Simulation summary

| Crystal | Space group | System | Theory | Remark | Result | lab value |
|---|---|---|---|---|---|---|
| ScTaIn₂As₂ | F222 | - | PW91 | - | density of states N(E) averaged over approximately EF ± 0.2 eV 0.529 states/eV per atom | - |
| cinnabar HgTe | - | - | revPBE | - | elastic tensor component C33 42.06 GPa; elastic tensor component C44 7.98 GPa; Hill-averaged Poisson ratio 0.324; vL (polycrystal) 2.084 km s⁻¹; transverse acoustic velocity vT in polycrystalline form 1.065 km s⁻¹; Debye temperature from elastic constants 110.4 K | HgTe (F-43m): Poisson's ratio = 0.344 (isotropic average of measured elastic constants), longitudinal speed of sound = 2.76 km/s (298 K); HgTe (zinc blende, F-43m): Debye temperature = 142 K (from elastic constants) |
| MnB₂ | P6/mmm | -2.4% biaxial strain in the (11-20) plane | r²SCAN | not the ground state; doubtful | mean atomic volume 8 Å³/atom | unstrained MnB2 (P6/mmm): volume = 7.93 Å³/atom (diffraction) |
| LiHgB2C2 | P-3m1 | at 4 GPa | PBE+D3(BJ) | - | density of states N(E) averaged over approximately EF ± 0.2 eV 0.237 states/eV per atom | - |
| Pb₂TiZrO₆ | P4/mmm | - | SevenNet-l3i5 (machine-learned potential) | - | mean atomic volume 14 Å³/atom | - |
| zinc-blende CuBr | - | +2% biaxial strain in the (111) plane, other dimensions held | PET-MAD-S 1.6 (machine-learned potential) | without LO-TO splitting | top zone-centre optical mode 120 cm-1 | unstrained CuBr (F-43m): highest zone-centre phonon = 138 cm⁻¹ (single crystal, 80 K, Raman) |
| L12 TiAl3 | Pm-3m | - | r²SCAN | - | density of states N(E) averaged over approximately EF ± 0.2 eV 0.544 states/eV per atom; Voigt–Reuss–Hill shear modulus 78.88 GPa; Young's modulus (Voigt–Reuss–Hill average) 192.9 GPa; elastic tensor component C11 205.6 GPa; elastic tensor component C12 71.05 GPa; elastic tensor component C44 87.73 GPa | TiAl3 (tI8, I4/mmm): shear modulus = 93 GPa (polycrystal, average of single-crystal constants), Young's modulus = 215.7 GPa (polycrystal, average of single-crystal constants) |
| MnI₂ | P-3m1 | at 6 GPa | rev-vdW-DF2 | not the ground state | lattice parameter a 3.908 angstrom; lattice constant c 6.263 angstrom; density ρ 6.190 g cm⁻³; average nearest-neighbor distance 2.800 angstrom; shortest I–X distance (X in the first shell) 2.800 angstrom; first-shell I bond distance (max.) 2.800 angstrom | MnI2 (P-3m1) at ambient pressure: density = 5 g/cm³; MnI2 (hexagonal, P-3m1) at ambient pressure: a = 4.146 Å |
| MgSnBi2 | R3m | - | PET-MAD-S 1.6 (machine-learned potential) | - | elastic tensor component C44 7.71 GPa; Hill-averaged Poisson ratio 0.352; vL (polycrystal) 2.591 km s⁻¹; transverse acoustic velocity vT in polycrystalline form 1.239 km s⁻¹; Debye temperature from elastic constants 124.0 K | - |
| PtPdGe₂ | P2₁/m | -3% uniaxial strain along [010] | GGA-PBEsol | - | first-shell Pd bond distance (max.) 3.011 angstrom; mean transverse normal strain 1.250 % | - |
| SnGeS4 | I-4 | - | GGA-PBEsol | - | calculated bandgap 2.0 eV | - |
| As₂Sb₂SeTe₅ | - | free-standing 2D crystal | GGA-PBE | doubtful | CBM depth below vacuum 4.3 eV | - |
| Nb₃Ru₂Al₇ | Fmmm | -1.5% biaxial strain in the (100) plane | r²SCAN | - | mean atomic volume 15 Å³/atom | - |
| Cs₂SrGeI₆ | P4/mmm | at 1.5 GPa | GGA-PBE | - | lattice parameter a 6.105 angstrom; lattice constant c 12.15 angstrom; density ρ 4.354 g cm⁻³; average nearest-neighbor distance 3.236 angstrom; average of the 6 shortest interatomic distances from the Sr site 3.095 angstrom | - |
| ScB3N4 | Pmm2 | - | rev-vdW-DF2 | - | mean atomic volume 9 Å³/atom | - |
| Mg4SSeTe2 | Aem2 | - | r2SCAN+rVV10 | doubtful: it includes the strain energy of another functional's geometry | energy relative to the Pmm2 ordering -15.91 meV/atom | - |
| LaZnPO | P4/nmm | -1% biaxial strain in the (100) plane | GGA-PBE | without LO-TO splitting | top zone-centre optical mode 440 cm-1 | - |
| FeCoNi | Amm2 | - | EAM (force field) | - | mean atomic volume 11 Å³/atom | - |
| WSSe | P6₃mc | on the lattice of ReSSe | PBE+D3(BJ) | - | average nearest-neighbor distance 2.436 angstrom; average of the 6 shortest interatomic distances from the W site 2.457 angstrom | - |
| Pt2OTe | - | sheet | PET-OMat-S (machine-learned potential) | without LO-TO splitting | top zone-centre optical mode 306 cm-1 | - |
| NiAs-type CrTe | P6₃/mmc | +1.2% biaxial strain in the (11-20) plane | LDA | - | mean atomic volume 21 Å³/atom | unstrained CrTe (P63/mmc): volume = 21.31 Å³/atom (diffraction) |
| CoPd | P3m1 | +1% biaxial strain in the (11-20) plane | GGA-PBE | - | strain along the (11-20) plane normal -0.849 % | - |
| cubic BaZrO₃ | Pm-3m | -2.4% uniaxial strain along [111] | rigid-ion Morse (force field) | without LO-TO splitting | top zone-centre optical mode 838 cm-1 | unstrained BaZrO3 (cubic perovskite, Pm-3m): highest zone-centre phonon = 520 cm⁻¹ (ceramic, IR spectroscopy) |
| Ge₅Sn₇ | P3m1 | - | HSEsol | doubtful: the step to a band edge, which was taken from another method's bands, may not hold here | calculated bandgap 0.2 eV | - |